{"formula": "La8TcNi", "sg": "I-4m2, #119", "xc": "r²SCAN", "energy of formation [eV/atom]": -0.1}
{"formula": "(ClF4)(BF4)", "sg": "Amm2", "case": "(010) surface", "xc": "r²SCAN+rVV10", "surface energy [J/m2]": 0.1}
{"formula": "ordered Cs2Te1.5S1.5(1-11) surface", "sg": "P1, #1", "xc": "r²SCAN+rVV10", "surface energy [J/m2]": 0.3}
{"formula": "β-ruthenium tetraphosphide", "sg": "P-1, #2", "xc": "r²SCAN", "volume [Å³/atom]": 16, "expt.": "volume 15.44 Å³/atom (diffraction)"}